Task: estimate the DFT-PBE result for Ta2V2GeSi7 (space group Imm2).
Answer: average volume per atom 14.2 Å³/atom

Task: estimate the GFN1-xTB (tight binding) result for Ge3Si (space group P3m1).
Answer: average volume per atom 23.7 Å³/atom

Task: estimate the DFT (r2SCAN) result for ScBP2 (space group P-3m1).
Answer: average volume per atom 15.1 Å³/atom

Q: What does PW91 give for Sc4Ir2InAl (space group Pmmm)?
A: The average volume per atom is 19.1 Å³/atom.

Q: What does WC give for AgCu7O4 (space group R-3m)?
A: The average volume per atom is 13.0 Å³/atom.

Q: What does rev-vdW-DF2 give for BaCdOTe (space group Cmcm)?
A: The average volume per atom is 25.8 Å³/atom.

Task: estimate the DFT-PBE result for Hf2ZrC3 (space group Cmcm) (-1.6% biaxial strain in the (001) plane).
Answer: average volume per atom 12.4 Å³/atom

Task: estimate the DFT-PBEsol result for HfZr2SiO8 (space group I-4).
Answer: average volume per atom 10.5 Å³/atom

Q: What does DFT-PBEsol give for Mg4AsI5 (space group P-62m)?
A: The average volume per atom is 35.0 Å³/atom.

Q: What does DFT-PBE give for Ga4P2AsSb (space group Pmm2) (+1% biaxial strain in the (100) plane)?
A: The average volume per atom is 24.0 Å³/atom.

Task: estimate the GFN1-xTB (tight binding) result for Sn4GeSi3 (space group R3m).
Answer: average volume per atom 27.8 Å³/atom

When CuAlO2 (P63/mmc) is measured, the volume is 9.99 Å³/atom (diffraction).
Task: estimate the DFT-PBEsol result for 2H-CuAlO2 (space group P63/mmc).
Answer: average volume per atom 9.9 Å³/atom

In experiments on ZrO2 (P21/c), the volume is 11.74 Å³/atom (diffraction).
Q: What does PET-OMat-S (machine-learned potential) give for m-zirconium dioxide?
A: The average volume per atom is 12.0 Å³/atom.

Q: What does PET-OMat-S (machine-learned potential) give for Cd2Zn8S8TeSe (space group Pm)?
A: The average volume per atom is 22.6 Å³/atom.

Task: estimate the rigid-ion Morse (force field) result for Ba2SrTi3O9 (space group Pm) (remark: doubtful).
Answer: average volume per atom 12.6 Å³/atom

Task: estimate the WC result for NaLiNb2O6 (space group R3).
Answer: average volume per atom 11.4 Å³/atom

Q: What does PBE+D4 give for CsP2BiSe6 (space group P21)?
A: The average volume per atom is 29.2 Å³/atom.

Task: estimate the DFT-PBE result for TiCo2Be (space group Fm-3m).
Answer: average volume per atom 10.9 Å³/atom

When unstrained P2Se5 (P21/c) is measured, the volume is 26.97 Å³/atom (295 K, diffraction).
Q: What does DFT-PBEsol give for phosphorus pentaselenide (space group Fdd2) (-1.2% biaxial strain in the (100) plane)?
A: The average volume per atom is 27.3 Å³/atom.

Q: What does DFT-PBEsol give for Li8VO6 (space group R-3) (+2.25% biaxial strain in the (0001) plane)?
A: The average volume per atom is 8.3 Å³/atom.

Task: estimate the MACE-MPA-0 (machine-learned potential) result for Sc5AlN6 (space group P2/m) (-3% uniaxial strain along [001]).
Answer: average volume per atom 10.8 Å³/atom

In experiments on unstrained K2WO4 (C2/m), the volume is 18.36 Å³/atom (diffraction).
Task: estimate the DFT (r2SCAN) result for dipotassium tungstate (space group C2/m) (+1.6% biaxial strain in the (001) plane).
Answer: average volume per atom 18.7 Å³/atom

Task: estimate the MACE-MPA-0+D3(BJ) (machine-learned potential) result for Mg2Cd4Se3Te3 (space group P3m1).
Answer: average volume per atom 31.2 Å³/atom

Task: estimate the DFT (r2SCAN) result for Ti2SiGe (space group P-6m2) (-0.8% biaxial strain in the (0001) plane).
Answer: average volume per atom 17.3 Å³/atom